DFT results

trigonal Ge2 S5 Sb1 Sc1 [P3m1, trigonal], two-dimensional (2D) nanosheet, 1L | rVV10 (remark: doubtful) | CBM effective mass 3.08 m₀
gallium mononitride (GaN), (10-10) slab, 8.3 Å thick film | PBEsol+D3(BJ) | electron affinity (EA) 4.04 eV; vs experiment: electron affinity 4.06 eV ((10-10) face, scanning tunnelling spectroscopy in vacuum)
rhombohedral Br1 K1 O3 [R3m, rhombohedral] | DFT (r2SCAN) | CBM effective mass 0.68 m₀
trigonal Ga1 Se3 Y1 [P3m1, trigonal] | PBE+D3(BJ) | calculated lowest direct bandgap 0.323 eV
orthorhombic Mg1 Pb1 [Pmma, orthorhombic] | DFT (LDA) | ⟨v_F⟩ 11.71 10⁵ m/s
trigonal Cd1 Mg1 O6 Zn4 [P3m1, trigonal], gallium substituting for zinc (site 4 of 4), 1 out of 12 | DFT (PBE) | substitution energy E_sub -0.62 eV
cubic Cu1 Ni2 O4 [Fd-3m, cubic], neutral vacancy on the copper sublattice, periodic cell with 28 atoms | DFT (PBE) | N(E) within ~0.4 eV of E_F 0.468 states/eV per atom | spin polarization P close to the Fermi level 38.49 % | total spin magnetic moment of the cell 1.991 Bohr magnetons | largest local spin magnetic moment μ_spin 0.253 Bohr magnetons
orthorhombic Mo1 N3 W2 [Pmn21, orthorhombic], oxygen substituting for nitrogen (next to 3 Mo and 3 W), 16.7% O-doped | r²SCAN+rVV10 | N(E) within ~0.4 eV of E_F 0.334 states/eV per atom
monoclinic Hf1 N6 Nb4 Ta1 [Pm, monoclinic], neutral vacancy on the nitrogen sublattice (next to 5 Nb and 1 Ta), periodic cell with 24 atoms | DFT (r2SCAN) | N(E) within ~0.4 eV of E_F 0.310 states/eV per atom
ScAlN2 [Pmn21] | DFT (r2SCAN) | mean atomic volume 11.9 Å3/atom
ScAlO3 [R-3], (11-20) surface, 10.0 Å film | SevenNet-l3i5 (machine-learned potential) | E_surf 1.38 J/m2
rhombohedral Al1 Ga1 La1 O6 Y1 [R3, rhombohedral], neutral gallium-on-lanthanum antisite defect, periodic cell with 40 atoms | DFT (PBE) | average nearest-neighbor outward relaxation at the defect site -0.393 Å | largest displacement of a host atom 0.396 Å
rhombohedral C2 Nb1 Ti1 [R-3m, rhombohedral], (11-20) slab, 4.6 Å thick film | DFT (PBEsol) | work function φ 3.93 eV
tetragonal zinc tin antimonide (ZnSnSb2) [P-4m2, tetragonal], (001) slab, 14.1 Å thick film | DFT (PBEsol) | work function φ 4.60 eV
hexagonal Pt2 Sn3 [P63/mmc, hexagonal], (0001) slab, 13.0 Å thick film | DFT (LDA) | work function φ 4.16 eV
L10 CuNi [P4/mmm, tetragonal] | WC (remark: doubtful) | N(E) within ~0.4 eV of E_F 1.173 states/eV per atom | spin polarization P close to the Fermi level -16.68 % | largest local spin magnetic moment μ_spin 0.146 Bohr magnetons
rhombohedral Ba2 F3 H1 [R3m, rhombohedral], (11-20) slab, 6.6 Å thick film | PBE+D3(BJ) (remark: doubtful: it includes the strain energy of another functional's geometry) | E_surf 0.62 J/m2
6R-tantalum disulphide [R3m, rhombohedral] | vdW-DF | N(E) within ~0.4 eV of E_F 0.542 states/eV per atom
tetragonal Co1 Ni1 Pd1 [I4mm, tetragonal] | DFT (PBEsol) | N(E) within ~0.2 eV of E_F 1.064 states/eV per atom | ⟨v_F⟩ 3.117 10⁵ m/s | spin polarization P close to the Fermi level -68.94 % | G_Hill 98.17 GPa | Hill-averaged Young's modulus 256.0 GPa | second-order elastic constant C11 380.8 GPa
orthorhombic Al4 Y1 [Imma, orthorhombic] | DFT (PBEsol) | E_f -0.36 eV/atom
orthorhombic tridymite (silicon(IV) oxide) [C2221, orthorhombic] | DFT (PBE) | mean atomic volume 15.7 Å3/atom; vs experiment: volume 15.08 Å³/atom (diffraction)
tetragonal magnesium dicarbide (MgC2) [I4/mmm, tetragonal], boron substituting for carbon, 1 out of 16 | HSE06@PBE | calculated largest energy gap near the Fermi level 1.253 eV | calculated E_gap (HOMO-LUMO) 1.253 eV | total spin magnetic moment of the cell 1 Bohr magnetons | largest local spin magnetic moment μ_spin 0.127 Bohr magnetons
cobalt monoaluminide (CoAl), thin (001)-oriented layer, thickness: approx. 12 Å, indexing: ordered cell, substitution: Ag for outermost Al | DFT (PBEsol) | magnetic moment per atom 0.35 μB/atom
monoclinic Ge1 N2 O1 Ti1 [P21, monoclinic] | SevenNet-0 (machine-learned potential) | mean atomic volume 15.7 Å3/atom